With MACE-MPA-0 (machine-learned potential), we obtain for As4 Au2 Ba3 Cd2 in P-3m1 a V/N of 28.2 Å3/atom.
With WC, we obtain for B1 Ba3 N3 in P4/mmm a V/N of 20.6 Å3/atom.
Calculations on Hg1 Pb1 S1 Te1 in Cm with PET-MAD-S 1.6 (machine-learned potential) yield a V/N of 29.6 Å3/atom.
Calculations on Ga1 In3 P2 Sb2 in R3m ((0001) plane strained biaxially by +3.6%) with SevenNet-0 (machine-learned potential) yield a V/N of 30.9 Å3/atom.
Calculations on Cu1 Ge2 Pd1 Sc1 in I-4m2 ((001) plane strained biaxially by -3.6%) with optB86b-vdW yield a V/N of 16.0 Å3/atom.
With PET-MAD-S 1.6 (machine-learned potential), we obtain for La2Sc2Sn2N in I4/mmm a V/N of 24.8 Å3/atom.
Calculations on Cu1 Ni1 Rh1 Ti1 in Pmmm with DFT-PBEsol yield a V/N of 12.4 Å3/atom.
Calculations on Mg4Au4GaHg3 in P-43m with MACE-MPA-0 (machine-learned potential) yield a V/N of 22.8 Å3/atom.
With vdW-DF-C09, we obtain for Ni2 Sc1 Si2 in I4/mmm a V/N of 13.7 Å3/atom.
With DFT-r2SCAN, we obtain for Al2 Ga2 N5 Y1 in R3m a V/N of 12.2 Å3/atom.
Calculations on Ag1 Pt8 in I4/mmm with BEEF-vdW yield a V/N of 16.1 Å3/atom.
Calculations on HfTi3P4 in Pm-3m with r2SCAN+rVV10+SOC yield a V/N of 16.1 Å3/atom.
With rVV10, we obtain for As2 Ge2 S5 in P-3m1 a V/N of 21.1 Å3/atom.
With PET-OMAD-S (machine-learned potential), we obtain for CuAu-ordered CuAlSe2 a V/N of 21.3 Å3/atom. In the lab, CuAlSe2 (I-42d) shows a volume of 21.54 Å³/atom (diffraction).
Calculations on Mg1 Pb3 Sn2 Te6 in C2/m with DFT-PBEsol yield a V/N of 31.4 Å3/atom.
Calculations on Ba1 Sr1 Zn1 in F-43m with rSCAN yield a V/N of 43.2 Å3/atom.